With PBE, we obtain for CaMn$_2$PAs [P3m1] a largest single-site spin moment (m$_{max}$) of 3.462 Bohr magnetons, an isotropic shear modulus μ (Hill approximation) of 36.18 GPa, a Hill Young's modulus E$_H$ of 90.48 GPa, a C$_{11}$ of 101.2 GPa, a C$_{12}$ of 44.50 GPa and a C$_{13}$ of 33.41 GPa.
With HSE06, we obtain for Mn$_2$Te$_3$ [R$\bar{3}$] a largest single-site spin moment (m$_{max}$) of 3.865 Bohr magnetons.
Calculations on rhombohedral BiFeO$_3$ with r²SCAN yield a largest single-site spin moment (m$_{max}$) of 3.973 Bohr magnetons. In experiments on it, the ordered moment is 3.7 μB (perovskite, for Fe, neutron diffraction).
Calculations on VCuBr2F [P2/m] (at 2.5 GPa) with PBEsol+U yield a largest single-site spin moment (m$_{max}$) of 2.683 Bohr magnetons.
Calculations on Sr$_3$NiBi$_3$ [Cmce] with PBE yield a largest single-site spin moment (m$_{max}$) of 0.000 Bohr magnetons.
With PBE, we obtain for a sheet of VSe2 a largest single-site spin moment (m$_{max}$) of 0.937 Bohr magnetons.
With PBE+U, we obtain for Ca3NiTaO7 [I4mm] a largest single-site spin moment (m$_{max}$) of 1.420 Bohr magnetons.
Calculations on CsCrAs$_2$O$_7$ [P$\bar{1}$] with PBE+U yield a largest single-site spin moment (m$_{max}$) of 2.920 Bohr magnetons.
Calculations on CsHgVF6 [Imma] with PBE+U yield a largest single-site spin moment (m$_{max}$) of 1.870 Bohr magnetons.
With LDA, we obtain for Mn$_3$O$_2$F$_4$ [Pmn2$_1$] a largest single-site spin moment (m$_{max}$) of 3.596 Bohr magnetons.
With PBE+U, we obtain for rhombohedral VLuB₂O₆ [#148] a largest single-site spin moment (m$_{max}$) of 1.910 Bohr magnetons.
With vdW-DF-C09, we obtain for rhombohedral CrCl$_3$ (-2.25% strain along the [11$\bar{2}$0] axis, no transverse cell relaxation) a largest single-site spin moment (m$_{max}$) of 2.812 Bohr magnetons. In experiments on unstrained CrCl3 (R-3), the ordered moment is 2.86 μB (single crystal, for Cr, 5.5 K, single-crystal neutron diffraction).
Calculations on NiTa2O6 [P42/mnm] (spins alternating (001) planes) with LDA (VWN) yield a largest single-site spin moment (m$_{max}$) of 1.506 Bohr magnetons. Experimentally, NiTa2O6 (P42/mnm) has an ordered moment of 1.6 μB (for Ni, 1.5 K, neutron powder diffraction).
Calculations on Mg$_3$Mn$_2$O$_6$ [R$\bar{3}$c] with r²SCAN yield a largest single-site spin moment (m$_{max}$) of 4.410 Bohr magnetons.
With HSE06, we obtain for La2FeAlO6 [R-3] (+1.5% biaxial strain in the (0001) plane) (remark: not the ground state) a largest single-site spin moment (m$_{max}$) of 4.065 Bohr magnetons.
Calculations on Ag2MnV3O8 [R3m] with LAK (remark: not the ground state) yield a largest single-site spin moment (m$_{max}$) of 4.409 Bohr magnetons.
Calculations on Sr2NiTeO6 [I4/m] with WC (remark: not the ground state) yield a largest single-site spin moment (m$_{max}$) of 1.567 Bohr magnetons.
Calculations on CrVO4-type VPO$_4$ [Cmcm] with PBE (remark: not the ground state) yield a largest single-site spin moment (m$_{max}$) of 2.119 Bohr magnetons. As measured, VPO4 (Cmcm) has an ordered moment of 0.8 μB (for V, 2 K, neutron powder diffraction).
Calculations on CdMnTe$_2$ [Cmmm] ((100)-plane biaxial strain: +1%) with PBE+rVV10L+U yield a largest single-site spin moment (m$_{max}$) of 4.530 Bohr magnetons.
With PBEsol, we obtain for a nanosheet of MnPS$_3$ a largest single-site spin moment (m$_{max}$) of 1.845 Bohr magnetons.
Calculations on SrMnBi2 [P4/nmm] with PBE yield a largest single-site spin moment (m$_{max}$) of 3.618 Bohr magnetons. In the lab, SrMnBi2 (I4/mmm) shows an ordered moment of 3.75 μB (for Mn, at 10 K, by neutron diffraction, on a single crystal).
Calculations on cubic CuRh$_2$O$_4$ (P = 6 GPa) with PBEsol yield a largest single-site spin moment (m$_{max}$) of 0.219 Bohr magnetons. Experimentally, CuRh2O4 (tetragonally distorted spinel, I41/amd) at ambient pressure has an ordered moment of 0.56 μB (powder, for Cu, 4 K, neutron scattering).
With LDA, we obtain for MnPSe3 [R-3] (+3% shear strain between [11-20] and [1-100]) a largest single-site spin moment (m$_{max}$) of 4.505 Bohr magnetons. Experimentally, unstrained MnPSe3 (R-3) has an ordered moment of 3.6 μB (for Mn, 1.5 K, neutron powder diffraction).
Calculations on NaCuCr2F8 [Immm] with PBE yield a largest single-site spin moment (m$_{max}$) of 2.873 Bohr magnetons.
With PBEsol, we obtain for a nanosheet of VFeI$_6$ (remark: doubtful) a largest single-site spin moment (m$_{max}$) of 3.487 Bohr magnetons.
Calculations on V3Co [Pm-3n] (on the lattice of V3Rh) with LDA yield a largest single-site spin moment (m$_{max}$) of 0.000 Bohr magnetons.
With PBEsol, we obtain for LiNbO3-type MnSnO$_3$ ((0001)-plane biaxial strain: -1.5%) a largest single-site spin moment (m$_{max}$) of 4.300 Bohr magnetons, a strain energy of 5.231 meV per atom and an avg. in-plane stress (+ = tension) of -4.545 GPa.
Calculations on Cd$_2$MnZnTe$_4$ [Cm] with PBEsol yield a largest single-site spin moment (m$_{max}$) of 4.423 Bohr magnetons.
Calculations on tetragonal CuMnAs [P4/nmm] (+3% biaxial strain in the (001) plane) with PBE yield a largest single-site spin moment (m$_{max}$) of 3.591 Bohr magnetons, a strain energy of 8.467 meV per atom and an avg. in-plane stress (+ = tension) of 3.206 GPa. When CuMnAs (tetragonal Cu2Sb type, P4/nmm) is measured, the ordered moment is 3.6 μB (film, for Mn, 300 K, neutron diffraction).
With r²SCAN, we obtain for FeNbO$_4$ [F222] a largest single-site spin moment (m$_{max}$) of 3.830 Bohr magnetons.
With TPSS, we obtain for rutile-type VF$_2$ a largest single-site spin moment (m$_{max}$) of 2.681 Bohr magnetons.
With PBEsol, we obtain for Cr$_3$Hf$_3$C$_4$ [P$\bar{3}$m1] (P = 5 GPa) (remark: doubtful) a largest single-site spin moment (m$_{max}$) of 1.759 Bohr magnetons.